Computed values

crystal & symmetry & system & theory & remark & elastic Debye temperature θ_D [K] & lab value \\
\hline
Zn3MnO4 & Pm-3m & - & rigid-ion Morse (force field) & - & 596.4 & - \\
CuZnO2 & P3m1 & - & SevenNet-l3i5 (machine-learned potential) & - & 242.4 & - \\
face-centered cubic cobalt & - & - & RPBE & - & 487.1 & Debye temperature = 410 K (cubic) \\
monoclinic InAl7P5As3 & Cm & - & GFN1-xTB (tight binding) & - & 369.2 & - \\
tetragonal InNaSe & P4/mmm & - & LDA & - & 188.4 & - \\
cubic NiWMoAl & F-43m & - & PBE & - & 291.7 & - \\
orthorhombic In5P2As3 & Imm2 & - & PBE & doubtful & 253.2 & - \\
bcc iron & - & - & LDA & - & 555.9 & Debye temperature = 477 K (compiled low-temperature limit) \\
tetragonal Pb2SnTiO6 & P4mm & - & r2SCAN+rVV10 & - & 386.8 & - \\
rhombohedral Li3SI & R3 & - & r2SCAN+D4 & - & 294.3 & - \\
orthorhombic barium zirconate (BaZrO3) & Cmmm & on the lattice of PbZrO3 & PBEsol & - & 539.9 & unstrained BaZrO3 (Pm-3m): Debye temperature = 544 K (from elastic constants, ultrasonic pulse echo) \\
WSiC2 & P-4m2 & - & PBEsol & - & 427.1 & - \\
rhombohedral LiCuH2 & R-3m & started as C2/m & MACE-MPA-0 (machine-learned potential) & - & 378.6 & - \\
monoclinic Sn3C2Ge & Cm & - & PET-OMat-S (machine-learned potential) & - & 334.2 & - \\
trigonal SrAlSnH & P3m1 & - & r2SCAN & - & 328.0 & - \\
trigonal Ba2SrTi3O9 & P3m1 & - & PBE & - & 390.4 & - \\
CuAu-ordered InGaP2 & - & - & LDA & - & 357.5 & - \\
Ca3SiSe & Imma & - & r2SCAN & - & 252.5 & - \\
L12 Ag3In & - & - & PET-OMAD-S (machine-learned potential) & - & 184.8 & - \\
cubic rubidium manganese fluoride & - & - & PBEsol & - & 356.4 & Debye temperature = 376.7 K (perovskite (cubic), 300 K, from elastic constants, from room-temperature elastic constants, Hill average, ultrasonic pulse) \\
tetragonal InGaAl2Sb4 & P-4m2 & - & PBE & - & 245.1 & - \\
orthorhombic Sn2GeSi & Pmm2 & - & PET-MAD-S 1.6 (machine-learned potential) & - & 260.4 & - \\
wurtzite aluminum nitride & - & - & PBEsol & - & 918.9 & Debye temperature = 1150 K (298 K) \\
wurtzite aluminum phosphide & P63mc & - & WC & - & 525.5 & AlP (F-43m): Debye temperature = 687 K (300 K) \\
tetragonal scandium tantalate (ScTaO4) & I-4m2 & - & LDA & - & 430.5 & - \\
L12 PtNi3 & Pm-3m & - & PBE & - & 387.7 & - \\
AlB2-type yttrium diboride & P6/mmm & - & PBE & - & 781.6 & - \\
rhombohedral Y3Sc4N7 & R-3m & R-3m order with 43% unlike pairs & PBEsol & - & 741.4 & - \\
monoclinic GaAlB2N4 & Cm & - & MACE-MPA-0 (machine-learned potential) & - & 895.6 & - \\
CuPt-ordered InGaSb2 & - & - & WC & doubtful & 214.5 & - \\
AuGa2 & Fm-3m & - & PBEsol & - & 175.1 & Debye temperature = 192 K (calorimetric, specific heat at 1.4-4.2 K) \\
trigonal AlGa2As3 & P3m1 & - & MACE-MPA-0 (machine-learned potential) & - & 315.5 & - \\